Computed values

PW91 predicts that Os2B3C (Pmn21) has a density of states within about 0.4 eV of the Fermi level of 0.375 states/eV per atom.
PBE gives TaNb3O8 (Pmmm) (under biaxial strain of +1% in the (010) plane) a volume of 12.2 Å³ per atom.
PBE+D3(BJ) gives Ba2AuGaCl8 (P4mm) a volume of 27.1 Å³ per atom.
rigid-ion Morse (force field) predicts that Ba2SnTiO6 (Amm2) (+1% biaxial strain in the (001) plane) (remark: doubtful) has an energy relative to the unstrained cell of 2.697 meV/atom and a mean in-plane stress, positive in tension of 3.154 GPa.
CHGNet 0.3.0 (machine-learned potential) predicts that MoP (P-6m2) (+2.25% shear, axes [1-100] and [11-20]) has a lowest optical phonon at the zone centre (negative if imaginary) of 255.5 cm⁻¹.
MACE-MPA-0 (machine-learned potential) predicts that RbLaSn2O6 (P4/mmm) has a bulk modulus of 141 GPa.
AM05 predicts that α-Bi2O3 (P21/c) (+1.5% biaxial strain in the (010) plane) has a hole mass (harmonic mean over directions) of 1.193 m_e.
PBE+U gives quadruple perovskite GdMn4Cu3O12 an energy of formation of -1.84 eV per atom.
PBEsol+D3(BJ)+U predicts that ZnCdTe2 (P-4m2) (under biaxial strain of +2.4% in the (001) plane) (remark: without LO-TO splitting) has a top optical phonon of 179 cm⁻¹.
PBE+U predicts that ScInCrO5 (Cmc21) has a volume of 13.1 Å³ per atom.
r²SCAN predicts that AgGaS2 (Pmn21) has a volume of 21.8 Å³ per atom. In experiments on AgGaS2 (I-42d), the volume is 21.30 Å³/atom (diffraction).
GW (G₀W₀@PBE) gives Mg4ZrN4 (P-43m) a calculated band gap of 3.49 eV.